Calculated properties

| Crystal | Symmetry | Case | Method | Remark | Result | experiment |
|---|---|---|---|---|---|---|
| rhombohedral Cs2NaCr3F12 | R-3m | - | PBE+U | - | volume 17.0 Å³ per atom | - |
| tetragonal SrPbTi2O6 | P4/mmm | - | r²SCAN+rVV10 | doubtful | hole mass (harmonic mean over directions) 1.398 m_e | - |
| monoclinic AlTaO4 | C2/m | -1% uniaxial deformation along [010] | DFT-PBE | doubtful | mean electron mass 1.31 electron masses | - |
| Al3As2P | Cmc21 | - | DFT-PBEsol | - | hole mass (harmonic mean over directions) 0.337 m_e; shear modulus (Hill average) 39.92 GPa; Young's modulus (Hill average) 102.1 GPa; Poisson's ratio (Hill average) 0.279; Vickers hardness (empirical estimate) 6.028 GPa | - |
| CdHgSSe | R3m | - | MACE-MPA-0+D3(BJ) (machine-learned potential) | - | volume 27.5 Å³ per atom | - |
| W3MoS8 | Imm2 | -2% biaxial strain in the (010) plane | PBE+D3(BJ) | - | hole mass (harmonic mean over directions) 0.751 m_e; energy relative to the unstrained cell 13.83 meV/atom; mean in-plane stress, positive in tension -6.428 GPa | - |
| rhombohedral Ge3Si3N8 | R3 | -3.6% equibiaxial strain in (0001), other strain components zero | MACE-MPA-0+D3(BJ) (machine-learned potential) | - | energy relative to the unstrained cell 49.45 meV/atom; mean in-plane stress, positive in tension -21.98 GPa | - |
| σ-Ta2Al | - | pressurized to 2.5 GPa | DFT-PBEsol | - | volume 16.4 Å³ per atom | - |
| cuprite (Cu2O) | - | - | PET-MAD-S 1.6 (machine-learned potential) | without LO-TO splitting | top optical phonon 661 cm⁻¹ | highest zone-centre phonon = 605 cm⁻¹ (cuprite, single crystal, infrared reflectance with Kramers-Kronig transformation) |
| orthorhombic Tb3Ni5Ga | Imma | - | DFT-PBE | - | volume 16.9 Å³ per atom | - |
| trigonal Ce2HfO6 | P-3m1 | - | SevenNet-l3i5 (machine-learned potential) | - | volume 12.7 Å³ per atom | - |
| trigonal AlMoN2 | P-3m1 | cell parameters taken from CrMoN2 | revPBE | - | density of states within about 0.2 eV of the Fermi level 0.281 states/eV per atom; mean Fermi velocity 6.185 10⁵ m/s | - |
| WS2 | - | freestanding sheet, isotropic in-plane strain of +1% | revPBE | - | electron affinity 4.04 eV | - |
| orthorhombic Sr2Si | Pnma | - | DFT-PBEsol | doubtful: the gap is so narrow that the bands may be inverted | mean electron mass 0.14 electron masses | - |
| GeSnO4 | I41md | - | HSE06@PBE | - | computed smallest direct gap 2.497 eV | - |
| ZrO2 | Pca21 | -0.5% biaxial strain in the (001) plane | DFT-PBEsol | - | longest distance from Zr to its first shell of neighbours 2.243 Å; strain normal to the (001) plane 0.347 % | - |